Computed values

Q: What does r2SCAN+U give for Sr2CoGe2O7 in P-421m (remark: the magnetic order is undecided)?
A: The highest magnetic moment on any atom is 2.50 μB, the magnetization is 0.00 T and the magnetic energy difference ΔE = E_other − EFM (lowest-energy other order) is -3 meV per magnetic atom.
Measurements on Sr2CoGe2O7 (P-421m) find an ordered moment of 2.81 μB (for Co, 2.5 K, neutron powder diffraction) and a saturation moment per atom of 0.285 μB (in a saturating field, in the basal plane, 1.4 K, pulsed-field magnetization).

Task: estimate the HSE06 with spin-orbit coupling result for Cu2SiTe3 in Imm2.
Answer: theoretical VBM–CBM gap 0.00 eV